With r2SCAN+U, we obtain for the (311) surface of TiV2O4 (Fd-3m) (ending in 4 O over Ti, 3 V, Ti, 4 O and V, from the bulk band edges) an ionisation energy of 3.91 eV.
Calculations on HgCdS2 (P21/m) with r2SCAN+rVV10 yield a layer exfoliation energy of 32.6 meV/Å², an exfoliation energy of 102 meV per atom, a monolayer IP of 5.92 eV and a χ (monolayer) of 4.43 eV.
With r2SCAN+rVV10 with HSE06 band edges, we obtain for a Te antisite on the Zn site (Te_Zn) in wurtzite ZnTe (#186) a (+1/+2) charge transition level above the VBM of 0.07 eV, a (+1/+2) charge transition level below the CBM of 2.27 eV, a (0/+1) charge transition level above the VBM of 0.46 eV, a (0/+1) charge transition level below the CBM of 1.88 eV, a (−1/0) charge transition level above the VBM of 1.45 eV and a (−1/0) charge transition level below the CBM of 0.89 eV.
Calculations on a Mg substitutional on Cu (Mg_Cu) in CuBSeS (#9) (under the most favorable growth conditions for the defect) with r2SCAN with HSE06 band edges yield a midgap formation energy of 1.82 eV.
With r2SCAN+rVV10, we obtain for the (0001) A7 Sb surface (Sb-terminated, with Sb beneath) a vacuum work function of 4.29 eV. Experiment gives Sb (R-3m) a work function of 4.56 eV (approximate, photoelectric threshold).
Calculations on a Na substitutional on Sr (Na_Sr) in NaCl-type SrSe with r2SCAN+rVV10 with HSE06 band edges (remark: further charges may be stable) yield a N_unpaired (q = 0) of 1 and a N_unpaired (q = -1) of 0.00.
Calculations on a Zn-site vacancy (V_Zn) in Zn2MgS3 (#44) with r2SCAN with HSE06 band edges (remark: further charges may be stable) yield a (0/+2) charge transition level above the VBM of 0.79 eV, a (0/+2) charge transition level below the CBM of 2.91 eV, a (−2/−1) charge transition level above the VBM of 1.66 eV and a (−2/−1) charge transition level below the CBM of 2.04 eV.
Calculations on the (11-20) Mn2Ge surface (#194) (Mn2Ge-terminated, with Mn2Ge beneath) with DFT (r2SCAN) yield a scalar surface stress ½ Tr f (positive if tensile) of 2.1 N/m.
With DFT (r2SCAN), we obtain for the (1 0 0) 4M-YSeF surface (F-terminated, with Y beneath) a computed surface electronic gap of 2.45 eV.
Calculations on O vacancy in La4Zr3O12 (P1) (site 1a at 0.66 0.49 0.18) with r2SCAN with HSE06 band edges yield a ZPL for capture of a valence-band hole (initial charge state +1) of 4.04 eV, a relaxation energy for hole capture in charge state +1 of 1.07 eV, an average phonon energy for hole capture in charge state +1 of 48 meV, a HR factor S, lower limit (h⁺ capture, charge state +1) of 22.0, a classical hole capture barrier (q = +1) of 2.08 eV and a free-to-bound emission peak (radiative hole capture, initial q = +1) of 2.98 eV.
Calculations on Ti2PtBa4O10 (#64) with DFT (r2SCAN) yield an atomic volume of 15.0 A^3/atom. In experiments on it, the volume is 14.81 Å³/atom (diffraction).
Calculations on the (0 0 1) IrMnCaGe2 surface (#119) (terminated by half a plane of Ca, with Ge beneath) with DFT (r2SCAN) yield a surface energy averaged over both terminations of 1.17 J m⁻² and a mean direction-averaged surface stress (tensile positive) of 0.7 N/m.
With DD-RSH-CAM, we obtain for an O-site vacancy (V_O) in WO2Cl2 (#26) (Wyckoff position 2a (0, 0.01, 0.23)) (remark: further charges may be stable) a (+1/+2) charge transition level above the VBM of 2.62 eV and a (+1/+2) charge transition level below the CBM of 2.02 eV.
With DFT (r2SCAN), we obtain for the (0 1 0) Mo6EuS8 surface (#2) (terminated by half a plane of Eu, with S beneath) a scalar surface stress ½ Tr f (positive if tensile) of -1.5 N/m.
With r2SCAN with HSE06 band edges, we obtain for Fe on Bi's site in ε-Bi2O3 (Pccn) a zero-phonon energy for electron capture at a centre of charge +1 of 2.01 eV, a Franck–Condon shift for electron capture at charge +1 of 1.10 eV, a PL band maximum ħω_max for radiative capture of a CBM electron in charge state +1 of 0.91 eV and an emission FWHM at 300 K for electron capture in charge state +1 of 0.67 eV.
With hybrid DFT (HSE06), we obtain for a random alloy of Zr0.25Hf0.75O2 (P21/c) an energy gap Eg from the VBM to the CB valley at k ≈ (0.45, 0, 0.14) of 5.51 eV.